- ordered Cd$_{0.75}$Zn$_{0.25}$Se (P3m1), +4.5% shear strain between [11-20] and [1-100]: HSE06@PBE calculated band-gap energy 1.27 eV
- Au$_{2}$WS$_{4}$ (P222): HSE06@PBE calculated band-gap energy 1.12 eV
- Li$_{4}$Rh$_{2}$ZnPb (R3m): PBEsol calculated band-gap energy 0.00 eV
- ordered Ta$_{0.4}$Nb$_{0.6}$P (P$\bar{6}$m2): HSE06 calculated band-gap energy 0.00 eV
- cubic boron monoarsenide (F$\bar{4}$3m): GFN1-xTB (tight binding) calculated band-gap energy 1.25 eV [observed: band gap 1.81 eV (cubic)]
- cubic boron monophosphide: PBE0 calculated band-gap energy 2.82 eV [observed: band gap 2.1 eV]
- ScVNb$_{2}$O$_{8}$ (C222), on the lattice of ScAlNb2O8: WC calculated band-gap energy 0.00 eV
- WPCl, 2D sheet, +1% biaxial strain in its plane: HSE06@PBE calculated band-gap energy 1.49 eV
- Sc2YAlO6 (P-6m2), on the lattice of Sc2InAlO6: HSE06 calculated band-gap energy 5.10 eV
- cubic perovskite BaRuO3 (Pm-3m), at 4 GPa: HSE06 calculated band-gap energy 0.00 eV
- Ga$_{4}$N$_{3}$Cl$_{3}$, 2D sheet, +2% uniaxial strain along a shortest lattice vector: HSE06@PBE calculated band-gap energy 3.59 eV
- Ca4Bi2O (I4/mmm), +3% uniaxial strain along [001]: PBE+D3(BJ) calculated band-gap energy 0.78 eV
- TaAl5 (P6322): LDA calculated band-gap energy 0.00 eV
- Au$_{3}$In$_{2}$Bi (C2/m): PBEsol calculated band-gap energy 0.00 eV
- InS (indium(II) sulfide) (P$\bar{6}$m2): HSE06+D3(BJ) calculated band-gap energy 1.70 eV [observed: InS (Pnnm): band gap 1.9 eV (single crystal, 300 K, optical measurements)]
- SnGeO4 (Cmmm): HSEsol calculated band-gap energy 2.80 eV